Calculated properties

Calculations on Ca2SbPO6 (space group No. 225) with MACE-MPA-0 (machine-learned potential) yield a volume of 12.4 A^3/atom. Calculations on BiSbTe3 (space group R3m) (at 2 GPa) with DFT-PBEsol yield a volume of 30.3 A^3/atom. Calculations on CuMnSb (space group No. 119) (+1% biaxial strain in the (100) plane) with DFT-PBE yield a volume of 19.0 A^3/atom. With PBE+D3(BJ), we obtain for MgSnO2 (space group No. 99) (at 2 GPa) a volume of 15.9 A^3/atom. Calculations on bcc W (+1.5% biaxial strain in the (110) plane) with PW91 yield a volume of 16.5 A^3/atom. When unstrained W (Im-3m) is measured, the volume is 15.85 Å³/atom (298 K, diffraction). Calculations on Hg8SSe4Te3 (space group No. 156) with DFT-PBE yield a volume of 32.6 A^3/atom. With DFT-PBE, we obtain for pyrite-type RuS2 (space group No. 205) a volume of 15.0 A^3/atom. When it is measured, the volume is 14.72 Å³/atom (diffraction). Calculations on Ba2SnPbO6 (space group No. 123) (P4/mmm order with 33% unlike pairs) with DFT (r2SCAN) yield a volume of 15.0 A^3/atom.